DFT results

* CdCl2 (R-3m), +4.5% shear strain between [1-100] and [0001]: MACE-MPA-0+D3(BJ) (machine-learned potential) (remark: without LO-TO splitting) highest zone-center phonon frequency 230 cm-1
* Ti2CaBaO6 (P4/mmm): DFT (PBEsol) mean electron effective mass 0.55 m_e
* Ti2PbBaO6 (I4mm), (001) in-plane biaxial strain of +1.6%: GLLB-SC (remark: doubtful) mean electron effective mass 0.90 m_e
* anatase-type ZrO2 (I41/amd): SevenNet-0 (machine-learned potential) energy relative to the Pnma structure -135.0 meV/atom
* Ni7PdGe7Si (Pm): DFT (PBE) lattice constant a 5.380 Å, lattice constant b 3.510 Å, lattice constant c 11.79 Å, density 7.856 g/cm³, mean distance to the nearest neighbour 2.364 Å, β of the conventional cell 90.08 °
* RbIF2 (R-3m): PBE+D3(BJ) formation energy -1.94 eV/atom
* Au2YP2 (I4/mmm): LAK density of states within about 0.2 eV of the Fermi level 0.397 states/eV per atom
* SrAlSn (P63/mmc): r2SCAN meta-GGA volume 28.8 Å³/atom
* ordered W0.5Mo0.5Se2 (P-6m2): DFT-LDA lowest optical phonon at the zone centre (negative if imaginary) 27.06 cm⁻¹
* Ni2PtCo (C2/m): DFT (PBE) net magnetic moment 0.87 μB/atom
* InScAl2N4 (P3m1): r2SCAN meta-GGA hole mass (harmonic mean over directions) 0.768 m_e
* α-quartz SiO2 (P3221), +1.2% biaxial strain in the (0001) plane: PET-OMat-S (machine-learned potential) volume 13.6 Å³/atom; vs experiment: unstrained SiO2 (P3221): volume = 12.55 Å³/atom (diffraction)
* Sn2BiNaO6 (P4mm): DFT (PBE) volume 14.0 Å³/atom
* VTaC2 (P4/mmm): PET-OMat-S (machine-learned potential) (remark: without LO-TO splitting) highest zone-center phonon frequency 674 cm-1
* TiHf2S6 (C2/m), (001) plane strained biaxially by +2%, remaining dimensions unchanged: DFT-LDA (remark: doubtful: the gap is so narrow that the bands may be crossed or inverted) calculated smallest direct gap 0.267 eV
* Sn2Cu5Ag4Sb (Cm), (001) plane strained biaxially by -4.5%, remaining dimensions unchanged: DFT (PBEsol) mean distance to the nearest neighbour 2.646 Å, shortest distance from Sb to its first shell of neighbours 2.625 Å, longest distance from Sb to its first shell of neighbours 2.837 Å